Computed values

formula & symmetry & case & theory & remark & result & observed \\
\hline
ilmenite-type CuVO3 & R-3 & migration of the copper vacancy, ion charge: 1, path: the easiest & r²SCAN on a learned potential's paths & - & activation energy for migration 0.40 eV & - \\
ScInSe2 & R3m & Sn_In, in the growth that favours it most & r²SCAN+rVV10 with HSE06 band edges & - & E_form (EF at midgap) 0.63 eV & - \\
hexagonal-diamond Ge & P63/mmc & (10-10) surface, ending in Ge over Ge & r²SCAN & - & surface energy per unit area 0.96 J/m^2 & Ge (Fd-3m): surface energy 1.06 J/m² ({111} implied) \\
X2-Y2SiO5 & C2/c & (10-1) surface, ending in O over O and Y & r²SCAN & - & shift of the outer O atoms toward the vacuum, relative to the slab midplane -0.14 Å & - \\
BiGaTeO6 & P312 & V_Te⁰, Te-rich & r²SCAN & - & net magnetic moment change Δμ 0.0 μB & - \\
PrY3S6 & P21/m & (30-1) surface, ending in S over 2 S & r²SCAN & 4f levels left out & occupied surface-state energy relative to the VBM 0.50 eV; onset of empty surface states below the bulk CB edge 0.19 eV; mean in-plane tensile surface stress 1.1 N/m & - \\
cuprite cuprous oxide & - & F_O & HSE & - & (+/0) defect level above the top of the valence band 0.61 eV; (+/0) defect level below the bottom of the conduction band 1.42 eV; (0/-) defect level above the top of the valence band 0.76 eV; (0/-) defect level below the bottom of the conduction band 1.27 eV & - \\
BaY2O4 & Pnma & neutral Ba vacancy, Ba-rich & r²SCAN & - & unrelaxed formation energy E_f 9.57 eV & - \\
ZrTi4N & C2/c & (20-1) surface, ending in N over ZrTi4 and, on the other side, ending in ZrTi4 over N & r²SCAN & - & average surface formation energy 2.32 J/m^2; mean tensile surface stress averaged over in-plane directions 0.9 N/m & - \\
2H-molybdenum disulfide & P63/mmc & Ta_Mo–V_Mo pair & HSE & - & Eb (energy cost of separating the pair) for Fermi energy at the valence band edge 0.45 eV; Eb (energy cost of separating the pair) for Fermi energy at mid-gap -0.22 eV; Eb (energy cost of separating the pair) for neutral defects 0.45 eV & - \\
Cu2InSeS2 & Cc & (010) slab, terminated by CuS over CuS and, on the other side, terminated by InSe over CuS & r²SCAN & - & average surface formation energy 0.50 J/m^2; mean tensile surface stress averaged over in-plane directions -0.1 N/m & - \\
ZrCuSiAs-type LaZnAsO & - & F_O & r²SCAN with HSE06 band edges & - & (+/0) defect level above the top of the valence band 1.30 eV; (+/0) defect level below the bottom of the conduction band 0.01 eV & - \\
monoclinic HfO2 & P21/c & Zr on Hf's site next to interstitial F & r²SCAN & the host may rearrange around Zr_Hf–F_i(0); Zr_Hf–F_i can rearrange into a lower defect; the host may rearrange around F_i(0); F_i can rearrange into a lower defect & Eb (energy cost of separating the pair) for (Zr_Hf–F_i)⁰ formed from Zr_Hf⁰ + F_i⁰ 0.07 eV & - \\
TeSe5 & C2 & N_Se, site 4c at 0.11 0.61 0.34, in the growth that favours it most & r²SCAN+rVV10 with HSE06 band edges & - & E_form (EF at midgap) 3.35 eV & - \\
lithium borohydride monoammoniate & Pnma & V_N & r²SCAN+rVV10 with HSE06 band edges & - & ZPL for capture of a valence-band hole (initial charge state -1) 4.04 eV; reorganization energy for hole capture by the q = -1 defect 2.40 eV; Eem (radiative h⁺ capture, initial charge -1) 1.65 eV; full width at half maximum of the emission band at room temperature for hole capture at charge -1 0.97 eV & - \\
gamma-BiB3O6 & P21/c & Si on B's site, site 4e at 0.32 0.66 0.79, in the growth that favours it most & r²SCAN with HSE06 band edges & - & defect formation energy at the valence band maximum (q = +1) -1.78 eV; defect formation energy at the valence band maximum (q = 0) 2.14 eV; defect formation energy at the valence band maximum (q = -1) 6.99 eV & - \\
Pd5InSe & P4/mmm & (001) slab, terminated by half a layer of Se over 2 Pd & r²SCAN & - & shift of the outer Se atoms toward the vacuum, relative to the slab midplane -0.27 Å & - \\
La16Ni8O33 & I-4 & (001) slab, terminated by 4 O over 4 La, O and Ni4O4 and, on the other side, terminated by 4 O over 4 La, O and Ni4O7 & r²SCAN & - & average surface formation energy 1.09 J/m^2; mean tensile surface stress averaged over in-plane directions 2.4 N/m & - \\
Y4.5Sc1.5WO12 & R-3 & random alloy & HSE & - & computed bandgap 4.66 eV & - \\
diamond cubic Si & Fd-3m & - & r²SCAN & - & volume 20.2 Å3/atom & volume 20.02 Å³/atom (300 K, diffraction) \\
ruthenium dinitride & Pnnm & pair of N_Ru and Ru_N antisite defects, charge: 0 & r²SCAN & ends as another defect, in which an exchanged atom lies far from the site that it was given & energy required to interchange two atoms on nearby lattice sites 3.63 eV & - \\
Ce2PtIn8 & P4/mmm & isolated Ir solute atom & r²SCAN & it replaces Pt & solution energy referenced to the solute chemical potential at saturation -0.07 eV; volume change -2.3 Å³ per solute atom & - \\
SrGaSn & P63/mmc & (10-14) slab, terminated by Ga over Sn & r²SCAN & - & surface energy per unit area 0.57 J/m^2 & - \\
TaRuAs & F-43m & V_Ta & r²SCAN with HSE06 band edges & - & full width at half maximum of the emission band at room temperature for hole capture at charge 0 0.23 eV & - \\